First-principles data

Task: estimate the r²SCAN+SOC result for the (10-10) surface of Hf2Zr7 (P-62m) (7.5 Å film).
Answer: DOS within ~0.2 eV of EF 1.536 states/eV per atom

Q: What does PET-OMat-S (machine-learned potential) give for Zn incorporated on the Fe sublattice (site 1 of 4) in Fe₉CoPt₂ (P4/mmm) (1 in 18)?
A: The energy of substitution is -0.2 eV.

Task: estimate the r²SCAN+rVV10 result for a neutral C interstitial defect in Mo₅RuAl₂ (P4̄m2) (32-atom cell, from the pure elements) (remark: doubtful: a label or description may not fit the structure that was computed).
Answer: defect formation energy 2.8 eV

Q: What does hybrid DFT (HSE06) give for the Mn₂Fe₃Pt₂Ni₃(110) surface (P4mm) (5.5 Å film) (remark: not the ground state)?
A: The maximum spin magnetic moment on a single atom is 4.584 μ_B.

Task: estimate the DFT (PBEsol) result for the (100) surface of FeRh2Pt (I-4m2) (7.6 Å film).
Answer: E_surf 2.6 J/m^2

Q: What does mBEEF give for In substituting for Ge (site 2 of 2) in Ge2Sb4S3Te5 (Cm) (1 in 6) (remark: doubtful: it includes the strain energy of another functional's geometry)?
A: The energy of substitution is -0.4 eV.

Q: What does DFT (PBEsol) give for Hf₃Ta₃NbC₇ (I4mm)?
A: The DOS within ~0.4 eV of EF is 0.272 states/eV per atom.

Task: estimate the mBEEF result for a 2D sheet of ZrSeTe (P6₃mc) (3 layers).
Answer: valence band maximum below the vacuum level 5.2 eV

Q: What does DFT (PBEsol) give for the Tl₂Cu₂HfS₄(010) surface (C2/m) (7.4 Å film)?
A: The electron affinity is 3.7 eV.

Q: What does DFT (PBEsol) give for a neutral missing Rh atom in MoRh₂Co (I4/mmm) (32-atom cell)?
A: The DOS within ~0.4 eV of EF is 1.041 states/eV per atom, the degree of spin polarisation around EF is -20.82 %, the net spin magnetization integrated over the cell is 11.8 μ_B and the maximum spin magnetic moment on a single atom is 1.349 μ_B.

Q: What does r²SCAN+rVV10 give for As2Se3 (C2/m)?
A: The cell length a is 13.68 angstrom, the cell parameter along the b axis is 3.732 angstrom and the cell length c is 9.501 angstrom.
As measured, it has a = 13.37, b = 3.73, c = 9.31 Å (powder, diffraction, on the paper's own axes).

Task: estimate the MACE-MPA-0+D3(BJ) (machine-learned potential) result for SnPtO₄ (I4₁md).
Answer: elastic stiffness constant C11 349.3 GPa, elastic stiffness constant C12 32.50 GPa, elastic stiffness constant C13 147.7 GPa, elastic stiffness constant C33 410.8 GPa and elastic stiffness constant C44 79.44 GPa

Task: estimate the DFT (PBEsol) result for a neutral missing Sr atom (site 2 of 2) in Sr₃Al₂MoO₉ (P3̄m1) (45-atom cell).
Answer: net spin magnetization integrated over the cell 2 μ_B and maximum spin magnetic moment on a single atom 0.222 μ_B

Task: estimate the DFT (PBEsol) result for ScZrRuIr (Imm2).
Answer: average volume per atom 17 Å3/atom

Task: estimate the HLE16 result for vanadium incorporated on the Mo sublattice in β-HfMo₂O₈ (1 in 8).
Answer: theoretical energy of the lowest unoccupied state relative to the highest occupied state 1.046 eV

Q: What does hybrid DFT (HSE06) give for the (010) surface of Y5ScN6 (C2/m) (5.1 Å film) (remark: doubtful: the k-mesh, or the interpolation on it, may be too coarse)?
A: The theoretical band-gap energy is 0.2 eV.